MACE-MPA-0+D3(BJ) (machine-learned potential) run on Zn4GeSiO8 in I-4 finished: elastic stiffness c44 = 60.62 GPa, VRH Poisson's ratio = 0.360, longitudinal sound speed in the polycrystalline material = 6.022 km/s, vt (polycrystal) = 2.813 km/s, θD from elastic constants = 412.0 K
DFT-LDA run on ScNi₃ in Pm-3m, lattice parameters set to ScPd₃ values finished: net magnetic moment μ = 0.10 μB per atom
GGA-PBEsol run on LiGaO₂ in Pna2₁, [010] axis strained uniaxially by -0.5% finished: unit cell dimension a = 5.410 Å, b = 6.338 Å, c-axis lattice parameter = 5.022 Å, D_calc = 4.191 g/cc, average nearest-neighbor distance = 1.878 Å, minimum first-shell distance around O = 1.850 Å; vs expt.: LiGaO2 (orthorhombic wurtzite-like, Pna21): a = 5.402, b = 6.372, c = 5.007 Å (300 K, Pna21 setting, on the paper's own axes); unstrained LiGaO2 (orthorhombic, class 2mm, Pna21): density 4.19 g/cm³
PET-OMAD-S (machine-learned potential) run on Sr₂HfZrO₆ in P4/mmm, at 6 GPa finished: cell volume per atom = 13.4 A^3/atom
HSE06@PBE run on Mg₃CTe in Pm-3m finished: computed lowest direct bandgap = 1.450 eV
GGA-PBEsol run on rock salt LiCl, biaxially strained by +2.4% in the (110) plane, cell otherwise fixed finished: εs = 14.4; vs expt.: unstrained LiCl (NaCl type, Fm-3m): static permittivity 12 (infrared reflectivity oscillator fit)
GGA-PBE run on Ge₂SiC in Pmm2, [010] axis strained uniaxially by +1% finished: cell volume per atom = 16.4 A^3/atom
GGA-PBEsol run on In₂AuGaP₄ in Pmm2, biaxially strained by -2.4% in the (100) plane finished: density of states within about 0.2 eV of the Fermi energy = 0.363 states/eV per atom, energy relative to the unstrained structure = 10.56 meV/atom, average of the two in-plane principal stresses (tension taken as positive) = -2.844 GPa
PET-OMat-S (machine-learned potential) run on Sr₂ZnOsO₆ in P4/mmm finished: incompressibility = 116 GPa
GGA-PBE run on GeSi3C4 in Cm (remark: doubtful: it includes the strain energy of another functional's geometry) finished: E_f = -0.07 eV/atom
GGA-PBEsol run on Fe₂CoNi in P4/mmm, biaxially strained by +1% in the (100) plane finished: cell volume per atom = 11.0 A^3/atom
HSE06@PBE run on Zr₃GeO₈ in Pmmm, [010] axis strained uniaxially by +1% finished: computed lowest direct bandgap = 3.072 eV
rev-vdW-DF2 run on Pt₅S₃Se₇ in Cm finished: E_f = -0.41 eV/atom
GGA-PBEsol run on PbGe₅C₂ in P3m1, at 4 GPa finished: unit cell dimension a = 3.238 Å, c-axis lattice parameter = 14.85 Å, D_calc = 7.319 g/cc, average nearest-neighbor distance = 2.213 Å, minimum first-shell distance around Pb = 2.869 Å, maximum first-shell bond length around lead = 3.238 Å
GGA-PBE run on ScTaFe3Pt3 in P-4m2, -1% biaxial strain in the (001) plane finished: lattice strain Δd/d0 of the (001) planes = 1.049 %
Stillinger-Weber (force field) run on CdZnSeTe in R3m, biaxially strained by -1.6% in the (0001) plane (remark: without LO-TO splitting) finished: highest phonon wavenumber at q = 0 (without LO–TO splitting) = 302 1/cm